Simulation summary

In3GaP4 (indium gallium phosphide) [P-43m]; PET-MAD-S 1.6 (machine-learned potential); E_f: -0.39 eV per atom
Ag2ZnSiSSe3 [Cm]; PET-OMat-S (machine-learned potential); E_f: -0.39 eV per atom
intermetallic YScAl4 [F-43m]; PBEsol; E_f: -0.52 eV per atom
K2PbHgCl6 [R3]; LAK; E_f: -1.61 eV per atom
intermetallic IrPtAl2 [P4/mmm]; MACE-MPA-0 (machine-learned potential); E_f: -0.94 eV per atom
intermetallic Zr2AuCu [I4/mmm]; r²SCAN; E_f: -0.29 eV per atom
intermetallic NbZn2Ga [P4/mmm]; PBEsol; E_f: -0.29 eV per atom
SnMgTe2 (tin magnesium telluride) [P3m1]; LDA; E_f: -0.40 eV per atom
CsFeF6 (cesium iron fluoride) [R-3m]; TM; E_f: -2.22 eV per atom
Ag2TiSeTe2 [Cmc21]; HSE06; E_f: -0.49 eV per atom
CsYTlInI6 [R3]; r2SCAN+SOC; E_f: -1.37 eV per atom
Hf4Ga3Si5 (hafnium gallium silicide) [Cm]; vdW-DF3-opt2; E_f: -0.52 eV per atom
intermetallic IrAl [P4/mmm]; r²SCAN; E_f: -1.06 eV per atom [measured: IrAl (Pm-3m): formation enthalpy = -185 kJ/mol, or -0.961 eV per atom (give or take 0.018, by direct synthesis calorimetry)]
NaAgF6 (sodium silver fluoride) [R-3]; SevenNet-l3i5 (machine-learned potential); E_f: -1.28 eV per atom
intermetallic Ba3Mg2ZnCu6 [C2/m]; AM05 (remark: doubtful: it includes the strain energy of another functional's geometry); E_f: -0.02 eV per atom
VSiGe [P3212]; r2SCAN-L; E_f: -0.17 eV per atom
intermetallic Pt2CdCu [P4mm]; HSE06 (remark: doubtful: it includes the strain energy of another functional's geometry); E_f: -0.18 eV per atom
Rb3At2IBr3Cl3 [Cm]; PBEsol; E_f: -1.16 eV per atom
NaNCO [Cmcm]; HSE06+D3(BJ); E_f: -0.20 eV per atom
intermetallic Ag3Au2Sn [C2]; r2SCAN-L; E_f: -0.03 eV per atom
TlCl (thallium chloride) [Cmcm]; r²SCAN (remark: doubtful: it includes the strain energy of another functional's geometry); E_f: -1.16 eV per atom [measured: TlCl (Pm-3m): formation enthalpy = -204.9 kJ/mol (298 K)]
MgZnHfO4 (magnesium zinc hafnium oxide) [Imma]; PBEsol; E_f: -2.68 eV per atom
Ni4HgSb (nickel mercury antimonide) [C2/m]; HSE06; E_f: 0.05 eV per atom
NiAs-type NbS; RPA@r2SCAN; E_f: -1.16 eV per atom